YNiIn2 (space group No. 63)
functional: PBE
V/N: 21.1 A^3/atom
measured: volume 20.52 Å³/atom (diffraction)

CsLiSO4 (space group No. 159)
functional: r2SCAN0
V/N: 16.1 A^3/atom
measured: CsLiSO4 (Pnma): volume 16.25 Å³/atom (diffraction)